First-principles data

MACE-MPA-0 (machine-learned potential) run on cubic sodium lanthanum titanium oxide (NaLaTi2O6) (Fm-3m) finished: isotropic shear modulus μ (Hill approximation) = 102.5 GPa, modulus of elasticity (Hill average) = 260.7 GPa, single-crystal elastic constant C11 = 340.5 GPa, single-crystal elastic constant C12 = 114.2 GPa, single-crystal elastic constant C44 = 96.03 GPa, isotropic Poisson ratio (VRH) = 0.271
GGA-PBE run on 4H-SiC (P6_3mc), initial symmetry P63mc finished: calculated minimum direct band gap = 3.340 eV [measured: SiC (cubic, F-43m): smallest direct gap = 6.0 eV (300 K)]
GGA-PBEsol run on trigonal hafnium zirconium tin oxide (HfZrSnO6) (P3m1) finished: calculated VBM–CBM gap = 2.41 eV
DFT-LDA run on cubic scandium titanium nitride (Sc3TiN4) (Pm-3m) finished: cell length a = 4.362 Å, density = 4.776 g cm⁻³, average nearest-neighbor distance = 2.181 Å
PBE+D3(BJ) run on CuSe (P4/nmm), -2.25% uniaxial strain along [100], other dimensions held (remark: without LO-TO splitting) finished: highest phonon wavenumber at q = 0 (without LO–TO splitting) = 244 1/cm [measured: unstrained CuSe (hexagonal CuSe, P63/mmc): highest zone-centre phonon = 262 cm⁻¹ (powder, micro-Raman spectroscopy)]
GGA-PBE run on monoclinic bismuth aluminum oxide (BiAl3O6) (Cm) finished: enthalpy of formation = -2.22 eV/atom
GGA-PBEsol run on CoCu (P-6m2) finished: cell length a = 2.461 Å, lattice parameter c = 4.184 Å, density = 9.269 g cm⁻³, average nearest-neighbor distance = 2.461 Å
PBE+D3(BJ) run on trigonal SnNCl (P3m1), uniaxial strain ε = -3% along [1-100] finished: volume per atom = 18.5 Å^3/atom
PET-OMat-S+D3(BJ) (machine-learned potential) run on β-Si3N4 (P63/m), +1.5% biaxial strain in the (0001) plane finished: volume per atom = 10.7 Å^3/atom [measured: unstrained Si3N4 (P63/m): volume = 10.42 Å³/atom (diffraction)]
GGA-PBEsol run on trigonal Nb3Mo3C2N4 (P-3m1) finished: single-crystal elastic constant C33 = 739.4 GPa, single-crystal elastic constant C44 = 237.4 GPa, isotropic Poisson ratio (VRH) = 0.243, speed of sound (longitudinal, polycrystalline) = 8.491 km/s, polycrystalline transverse sound velocity = 4.945 km/s, Debye temperature Θ_D from the average sound velocity = 746.2 K
GGA-PBEsol run on GeScSbSe4 (I-4m2) finished: enthalpy of formation = -0.68 eV/atom
GGA-PBEsol run on monoclinic yttrium scandium gallium nitride (Y2Sc3GaN6) (Cm) finished: calculated VBM–CBM gap = 0.36 eV
PET-MAD-S 1.6 (machine-learned potential) run on orthorhombic zinc gallium selenide (ZnGa2Se4) (Ama2) finished: volume per atom = 24.3 Å^3/atom
rev-vdW-DF2 run on monoclinic As4SeO (Pc), at 3 GPa finished: density of electronic states g(E) within roughly 0.4 eV on either side of the Fermi level = 0.321 states/eV per atom
GGA-PBE run on niobium selenide (NbSe2), nanosheet finished: work function = 5.54 eV
GGA-PBEsol run on Fe3Co2Cu7 (P-4m2), on the lattice of Fe3Co2Ni7 finished: density of electronic states g(E) within roughly 0.4 eV on either side of the Fermi level = 0.867 states/eV per atom, spin polarization P close to the Fermi level = -61.96 %, maximum local spin moment = 2.515 Bohr magnetons
WC run on cubic PtAsCu6 (Fm-3m) finished: total density of states (TDOS) at E_F = 0.384 states/eV per atom
GGA-PBE run on B2 RbCl, uniaxial strain ε = +3.6% along [110] finished: calculated VBM–CBM gap = 4.68 eV [measured: unstrained RbCl (NaCl type, Fm-3m): band gap = 8.2 eV]
HSE run on Na2Cu4S3 (C2/m), +2.4% biaxial strain in the (010) plane finished: calculated minimum direct band gap = 0.606 eV
SevenNet-0 (machine-learned potential) run on monoclinic aluminum zirconium tantalum carbide (AlZrTaC3) (C2/c) finished: compression modulus = 229 GPa
rSCAN run on orthorhombic Pd-Cu-Sn compound PdCu5Sn2 (Pmm2) (remark: doubtful: it includes the strain energy of another functional's geometry) finished: enthalpy of formation = -0.08 eV/atom
GGA-PBEsol run on monoclinic Mn2SiWO7 (Cm) (remark: doubtful) finished: direction-averaged hole mass m_h (harmonic mean) = 2.872 m_0
GGA-PBEsol run on tetragonal MgReSbBi (I4/mmm) finished: cell length a = 4.297 Å, lattice parameter c = 19.24 Å, density = 10.12 g cm⁻³, average nearest-neighbor distance = 2.908 Å, d_min(Re–first shell) = 2.816 Å, largest Re–ligand distance in the first coordination shell = 3.038 Å
r²SCAN run on cubic lanthanum rhodium boride (LaRh3B) (Pm-3m), at 4 GPa finished: volume per atom = 15.1 Å^3/atom [measured: LaRh3B (Pm-3m) at ambient pressure: volume = 15.27 Å³/atom (diffraction)]